First-principles data

- Mg3Y2LuIr2Au (space group Amm2): PET-MAD-S 1.6 (machine-learned potential) volume per atom 20.6 Å^3/atom
- GaInSc4N2(11-20) (space group P-6m2), 6.4 Å thick film: DFT-r2SCAN density of states N(E) averaged over approximately E_F ± 0.2 eV 0.648 states/eV per atom
- Ni2Zr2Si3 (space group P2_1/m), Ti-for-Zr substitution (9-fold site), 1 in every 8 substituted: DFT (LDA) density of states N(E) averaged over approximately E_F ± 0.4 eV 0.498 states/eV per atom
- Mg3Hg2Se3Te2 (space group Cm): DFT-PBEsol median optical transition energy E_med 4.158 eV
- Bi2PdSrO6 (space group R3), Pt-for-Pd substitution, 1 in every 4 substituted: DFT-HSE06 (remark: doubtful: it includes the strain energy of another functional's geometry) substitution energy E_sub -0.92 eV
- Hf2ScB6 (space group P-31m), neutral Sc on the Hf site, pure-element reservoirs, 27-atom supercell: DFT-r2SCAN formation energy 0.68 eV
- NiPd5 (space group P4/mmm): DFT-HSE06 magnetization M 0.52 μB/atom
- BiMnCuSe3(0 1 0) (space group P2_1/m), 5.9 Å thick film: HISS (remark: not the ground state) EA 4.44 eV
- Si5C (space group P-4m2), B substituting for C, 1 in 8: DFT-PBEsol density of states N(E) averaged over approximately E_F ± 0.4 eV 0.088 states/eV per atom
- Zn3Hg2S3Se2 (space group R3m), neutral Se on the S site (site 1 of 3), 40-atom host supercell: DFT-r2SCAN average outward displacement of the defect's nearest neighbors 0.083 angstrom, maximum host-atom displacement 0.154 angstrom
- HgCd2O3 (space group R-3m): MACE-MPA-0 (machine-learned potential) C44 6.85 GPa, polycrystalline Poisson's ratio ν (Hill average) 0.409
- NiSiP2 (space group P-4m2), neutral P on the Ni site, pure-element reservoirs, 32-atom supercell: optB86b-vdW (remark: doubtful: it includes the strain energy of another functional's geometry) formation energy 1.00 eV
- WTi3Mo2C6 (space group C2/m), (100) surface, 9.2 Å film: DFT-r2SCAN density of states N(E) averaged over approximately E_F ± 0.2 eV 0.384 states/eV per atom
- FeSrO6I (space group P312), neutral vacancy on the O sublattice, 27-atom host supercell: PBEsol+DMFT (remark: not the ground state) maximum long-time d-shell magnetic moment in the paramagnetic phase 4.707 Bohr magnetons, max. instantaneous d moment 4.734 Bohr magnetons
- chalcopyrite GaCuSe2: DFT-HSE06 volume per atom 22.1 Å^3/atom; vs experiment: volume 21.76 Å³/atom (293 K, diffraction)
- Pd5Au4Bi (space group P4/mmm), (110) surface, 4.7 Å film: DFT-PBEsol surface energy γ 1.09 J/m2
- Zr2BiAs (space group P63/mmc): DFT-PBEsol density of states N(E) averaged over approximately E_F ± 0.4 eV 0.333 states/eV per atom
- KNa2PO3S (space group Cm), neutral S vacancy, 32-atom cell: DFT (LDA) calculated largest gap near E_F 2.264 eV, calculated HOMO-LUMO gap 2.264 eV
- Pt2S2SeTe (space group P2/m), neutral S on the Te site, 24-atom host supercell: DFT (LDA) density of states N(E) averaged over approximately E_F ± 0.4 eV 0.187 states/eV per atom
- InGaAl2P4 (space group P-4m2), Cd substituting for Al (site 3 of 3), 1 in 8: r2SCAN+rVV10+SOC substitution energy E_sub 2.09 eV
- AlNbF5 (space group C2/m): mBEEF calculated band gap E_g 0.00 eV
- Pt2YMg (space group Fm-3m): DFT-PBEsol C44 35.95 GPa, polycrystalline Poisson's ratio ν (Hill average) 0.410, polycrystalline longitudinal sound velocity 3.651 km s⁻¹, transverse elastic wave velocity in the polycrystal 1.426 km s⁻¹, Debye temperature from elastic wave velocities 182.6 K
- NbMo4Pt2Cu (space group P-4m2), Mn substituting for Cu, 1 in 4: MACE-MPA-0 (machine-learned potential) substitution energy E_sub -0.50 eV
- Pt3VS2Se6, Rh-for-Pt substitution (site 3 of 3) in a sheet, 16.7% Rh doping: r2SCAN+rVV10 net μ_spin per cell 1 Bohr magnetons, maximum local spin moment 1.149 Bohr magnetons
- LaH2I (space group P-3m1), sheet, 1 layer: rVV10 cleavage energy E_cl 0.29 J/m2
- Ni8Co4Mn(1 0 0) (space group C2/m), 11.7 Å thick film: DFT-r2SCAN magnetization M 1.31 μB/atom
- Sc2As (space group P4/nmm), (100) surface, 11.8 Å film: DFT-HSE06 WF 3.45 eV
- Al7As5Sb2 (space group Cm), neutral Cu interstitial, 28-atom cell: DFT-r2SCAN maximum host-atom displacement 0.138 angstrom
- Ru6V5Mg, (001) surface slab, slab thickness ca. 13 Å, Miller indices {110} in the underlying cubic lattice, Os substitution at the outermost Ru positions: rev-vdW-DF2 density of states N(E) averaged over approximately E_F ± 0.2 eV 0.857 states/eV per atom
- CoPS (space group P2_1/c): PET-OMat-S (machine-learned potential) bulk elastic modulus 143 GPa
- Mo2AsS2 (space group P21/m), (010) surface, 9.5 Å film: DFT-HSE06 (remark: doubtful: it includes the strain energy of another functional's geometry) surface energy γ 1.23 J/m2
- SnIn2Ti5(1 0 0) (space group I4/mmm), 6.2 Å thick film: DFT (LDA) (remark: doubtful: it includes the strain energy of another functional's geometry) surface energy γ 1.73 J/m2